Computed values

La2NAs (space group P3m1) was studied in HSE06@PBE, where its calculated E_gap equals 1.64 eV.

Within DFT-PBEsol, Al4PAs2Sb (space group Pmm2) (-1% uniaxial strain along [001]) is found to have a strain energy Es of 0.502 meV atom⁻¹ and an applied uniaxial stress (σ > 0 for tension) of -0.647 GPa.

Within PBE+D3(BJ), Zn2STe (space group P3m1) (-1.5% biaxial strain parallel to (11-20)) (remark: doubtful: the gap is so narrow that the bands may be inverted) is found to have a conduction-band effective mass of 0.15 m_e.

GaAlN2 (space group P3m1) was studied in vdW-DF2, where its conduction-band effective mass equals 0.25 m_e.

baddeleyite (ZrO2) (uniaxial strain ε = +2.4% along [100]) was studied in rigid-ion Morse (force field), where its strain energy Es equals 5.331 meV atom⁻¹ and its applied uniaxial stress (σ > 0 for tension) equals 6.076 GPa.

2H-LiNbS2 was studied in DFT-PBE, where its calculated E_gap equals 0.70 eV.

TiCr4Re24 (space group I-43m) was studied in DFT-PBE, where its max. atomic spin moment ms equals 2.250 μ_B.

Within DFT-PBE, SrScCu10 (space group P6/mmm) (uniaxial strain ε = +1.5% along [0001]) is found to have a density of states N(E) averaged over approximately EF ± 0.4 eV of 0.498 states/eV per atom, a strain energy Es of 1.561 meV atom⁻¹ and an applied uniaxial stress (σ > 0 for tension) of 1.968 GPa.

Within DFT-PBEsol, TaNbO5 (space group P21/m) is found to have a V/N of 13.8 Å³/atom.

L10 FePd (space group P4/mmm) (at a pressure of 2.5 GPa) was studied in MEAM (force field), where its V/N equals 13.4 Å³/atom.

Within PET-OMAD-S (machine-learned potential), Si2Ge2C (space group Cm) (remark: without LO-TO splitting) is found to have a top zone-centre optical mode of 657 cm-1.

Mg3CoF8 (space group Cmmm) (+1% biaxial strain parallel to (100)) was studied in DFT-PBEsol, where its calculated E_gap equals 0.47 eV.

Within GFN1-xTB (tight binding), Pb3SnSeTe3 (space group P4/mmm) is found to have a stiffness matrix element C44 of 14.95 GPa, a Poisson's ratio (Voigt–Reuss–Hill average) of 0.293, a polycrystalline longitudinal elastic wave velocity vl of 4.238 km/s, a shear sound speed (polycrystalline) of 2.292 km/s and a Debye temperature from elastic constants of 251.2 K.

Within DFT-PBEsol, PbSiGe2 (space group R3m) (-3% biaxial strain parallel to (11-20)) is found to have a density of states N(E) averaged over approximately EF ± 0.2 eV of 0.131 states/eV per atom.

Y2Al5N7 (space group R-3m) was studied in DFT-r2SCAN, where its calculated E_gap equals 0.92 eV.

MgZn2O3 (space group Cmc21) (uniaxial strain ε = -3% along [010]) was studied in DFT-PBEsol, where its distance from Zn to its farthest first-shell neighbor equals 1.983 Å and its mean ε_trans equals 1.078 %.

Within GFN1-xTB (tight binding), WMo3Se8 (space group Pmm2) (remark: doubtful) is found to have a conduction-band effective mass of 1.11 m_e.

Within HSE06@PBE, Cd4ZnSeS4 (space group Cm) (uniaxial strain ε = -1.2% along [010]) is found to have a calculated minimum vertical band gap of 1.895 eV.

rock-salt ScSb was studied in DFT-PBEsol, where its ρ_calc equals 5.669 g/cc, its ⟨dNN⟩ equals 2.901 Å, its lattice parameter a equals 5.802 Å and its mean Sb-site bond distance (CN = 6) equals 2.901 Å. In the lab, it shows a = 5.86 Å (rock-salt).

SnSi2 (space group I-4m2) (-0.8% biaxial strain in the (110) plane) was studied in DFT (LDA), where its calculated E_gap equals 0.17 eV.

HgSnN2 (space group R3m) (uniaxial strain ε = -1.2% along [11-20]) was studied in revPBE, where its density of states N(E) averaged over approximately EF ± 0.2 eV equals 0.243 states/eV per atom, its mean Fermi velocity ⟨vF⟩ equals 1.894 10⁵ m/s, its strain energy Es equals 0.452 meV atom⁻¹ and its applied uniaxial stress (σ > 0 for tension) equals -0.735 GPa.

CoAg2Al2 (space group R-3m) (spins ferromagnetic) was studied in DFT (LDA), where its magnetization M equals 0.08 Bohr magnetons per atom.

Within PET-OMAD-S (machine-learned potential), SiO2 (space group P6422) (-0.5% uniaxial strain along [11-20]) is found to have a V/N of 13.8 Å³/atom. In experiments on unstrained SiO2 (P6222), the volume is 13.23 Å³/atom (diffraction).

Pb2HfSnO6 (space group P4/m) (-1.5% biaxial strain parallel to (001)) was studied in SevenNet-0 (machine-learned potential), where its strain energy Es equals 5.149 meV atom⁻¹ and its average in-plane stress (σxx + σyy)/2 (tensile > 0) equals -3.925 GPa.